## Pb2Sn7Te10 [P4/mmm], (100) surface
r2SCAN+rVV10 results
surface energy γ: 0.32 J/m^2

## Dy7InI8Cl16 [P2]
HSE06 results
remark: 4f levels left out
calculated bandgap energy: 3.53 eV

## tetragonal VPtO4 [I4_1md]
r²SCAN results
net magnetization: 0.00 μ_B/atom

## delta-tantalum(III) nitride
r²SCAN results
net magnetization: 0.00 μ_B/atom

## pyrite-type platinic oxide
r²SCAN results
remark: without spin-orbit coupling
calculated bandgap energy: 0.08 eV
lab value: PtO2 (P-3m1): band gap = 1.3 eV (film, optical)

## NaCaMnV2(PO4)3 [C2/c]
r2SCANh results
calculated bandgap energy: 2.82 eV

## orthorhombic Ga12La5SrBa2 [Pmm2]
r2SCAN+rVV10 results
formation energy per atom: -0.69 eV/atom

## BaBeTe2 [I-42d]
G0W0@r2SCAN (with r2SCAN's spin-orbit coupling added) results
calculated smallest direct gap from G0W0 with spin-orbit coupling: 2.16 eV
calculated G0W0+SOC direct–fundamental gap difference: 0.00 eV

## orthorhombic InCsAs [Immm]
HSE06 results
calculated direct band gap: 1.15 eV

## tetragonal SnAlLa5BaO2 [P4/mmm]
r2SCAN+rVV10 results
bulk modulus B0: 67 GPa

## orthorhombic CdHg5Nb3Ta18Ti3 [Cmm2]
r²SCAN results
formation energy per atom: 0.02 eV/atom

## cubic perovskite sodium magnesium trifluoride
r²SCAN results
shear modulus G: 48 GPa
elastic modulus: 121 GPa
lab value: NaMgF3 (Pnma): shear modulus = 46.7 GPa (single crystal, Brillouin spectroscopy)

## monoclinic ThCu2K2S4 [C2/m]
HSE06 results
net magnetization: 0.00 μ_B/atom

## monoclinic OsSi2P4 [Pc]
r²SCAN results
shear modulus G: 111 GPa
elastic modulus: 268 GPa

## face-centered cubic samarium metal
r²SCAN results
remark: 4f moments left out
net magnetization: 0.00 μ_B/atom

## orthorhombic BiCs3S4 [Pnma]
r2SCAN+rVV10 results
bulk modulus B0: 16 GPa

## monoclinic VKTeO5 [P2_1/c]
r2SCAN+rVV10 results
weighted surface energy γ̄ (Wulff shape): 0.50 J/m^2
fractional area of the dominant set of symmetry-equivalent faces on the Wulff polyhedron: 27 %
flatness of the equilibrium crystal habit: 1.08
elongation of the equilibrium morphology: 1.44
Wulff shape sphericity Ψ: 0.91
formation energy at a particle size of 5 nm: -1.984 eV/atom

## orthorhombic RhCrO3 [Pna2_1]
HSE06 results
formation energy per atom: -1.58 eV/atom

## rhombohedral InPF6 [R-3]
r²SCAN results
volume per atom: 14.4 Å^3/atom

## tetragonal UBi4Ca4O13 [P4/m]
r2SCAN+rVV10 results
formation energy per atom: -2.31 eV/atom

## Ti3S4 [P63/m], slab: large
r²SCAN results
Ead of Cl using r²SCAN: -2.02 eV
r²SCAN adsorption energy difference ΔE_Cl − ΔE_OH: -0.12 eV

## tetragonal TaTi3N4 [I4/mmm]
r²SCAN results
net magnetization: 0.00 μ_B/atom

## tetragonal Cu4Ni2Cs2P5 [I4/mmm]
PBEsol results
volume per atom: 18.9 Å^3/atom

## HgGa2S4 [I-4], (100) surface
HSE06, as a correction to r2SCAN+rVV10 results
remark: about 0.4 eV less on a face of like energy
ionisation energy (IE) of the most stable crystal face calculated with HSE06: 7.44 eV
electron affinity χ calculated with HSE06: 4.65 eV